TiCu5 [Cmmm] / EAM (force field) (remark: doubtful: it relaxed to a cell whose proportions differ from the given one's by over 8%) / Voigt–Reuss–Hill shear modulus 24.47 GPa / E_VRH 65.00 GPa / highest zone-center phonon frequency of the computed cell 280.4 cm-1 / isotropic Poisson ratio (VRH) 0.328 / longitudinal wave velocity of the polycrystalline aggregate 3.515 km/s / polycrystalline transverse sound velocity 1.778 km/s
Ba2Sr2SbBiO [I4mm], 1 + 1 superlattice / MACE-MPA-0 (machine-learned potential) / mean atomic volume 35.6 Å³ per atom
tetragonal MnPtNi2 [I-4m2] / PBEsol (remark: not the ground state) / computed E_gap 0.00 eV
tetragonal La2Pd4Sb2AsP [P-4m2], m/n superlattice, m = 1, n = 1 / OFR2 / DOS within ~0.4 eV of EF 0.387 states/eV per atom
orthorhombic VPd2 [Immm] / PBEsol / Debye characteristic temperature from elastic data 410.8 K
tetragonal CoNiAu2Cu2In2 [P-4m2], m/n superlattice, m = 1, n = 1 / r²SCAN (remark: not the ground state) / theoretical density 11.97 g/cm3
tetragonal MoNi3Pd4 [P-4m2] / EAM (force field) / compression modulus 156 GPa
orthorhombic Ta4VW [Pmmm], m/n superlattice, m = 1, n = 1 / HSE06 / DOS within ~0.4 eV of EF 0.963 states/eV per atom
tetragonal Co2ZnSi [P4/mmm] / PBEsol / theoretical density 8.119 g/cm3 / mean nearest-neighbour (NN) spacing 2.372 Å / unit cell dimension a 2.695 Å / unit-cell parameter c 5.950 Å / avg. distance from Co to its 13 NNs 2.524 Å
Ti5Cr [P-62m] / r²SCAN / E_form 0.11 eV per atom
tetragonal AgCu2Br4 [P-42m] / PET-MAD-S 1.6 (machine-learned potential) / Voigt–Reuss–Hill shear modulus 4.70 GPa / E_VRH 13.11 GPa / C11 26.42 GPa / C12 22.10 GPa / C13 18.48 GPa / C33 21.62 GPa
tetragonal RbAgC2 [P4_2/mmc] / PET-OMAD-S (machine-learned potential) / E_form 0.46 eV per atom
tetragonal CaYSeS [P4mm], m/n superlattice, m = 4, n = 4 / r2SCAN+SOC (remark: doubtful: it includes the strain energy of another functional's geometry) / E_form -2.25 eV per atom
monoclinic BaSrCaMgCd2Sb2As2 [Cm], m/n superlattice, m = 1, n = 1 / HSE06 / E_form -0.90 eV per atom
tetragonal CaUSi4 [I-4m2], m/n superlattice, m = 1, n = 1 / PET-OMat-S (machine-learned potential) / E_form -0.30 eV per atom
tetragonal germanium disulfide [I-42d] / rSCAN / mean atomic volume 24.0 Å³ per atom [experimental value: volume = 22.88 Å³/atom (diffraction)]